1. Ti6CuRu2Zn3 (Cmmm): hybrid DFT (HSE06) computed bandgap energy 0.00 eV
2. RuRh3 (P-6m2): r²SCAN+SOC computed bandgap energy 0.00 eV
3. montroydite (HgO) (Pnma), applied [100]–[001] shear of +2.25%: HSE12 computed bandgap energy 2.99 eV [measured: unstrained HgO (Pnma): band gap 1.9 eV (powder)]
4. CuGa3As2Se2 (P-4m2): DFT (r2SCAN) computed bandgap energy 0.28 eV
5. In4GeSb2S (I-42m): hybrid DFT (HSE06) computed bandgap energy 0.25 eV
6. Ca2SSe (P4/mmm), +1.5% biaxial strain in the (001) plane, other dimensions held: r²SCAN0 computed bandgap energy 4.26 eV
7. ordered Sn0.1Si0.9 (I-4): WC computed bandgap energy 0.50 eV
8. ordered Cd0.4Zn0.6O (R3m), constrained to the Mg2Zn3O5 lattice: rVV10 computed bandgap energy 0.00 eV [measured: Cd0.4Zn0.6O (alloy, wurtzite, P63mc): optical gap 2.95 eV (direct, electrodeposited polycrystalline film, optical transmission)]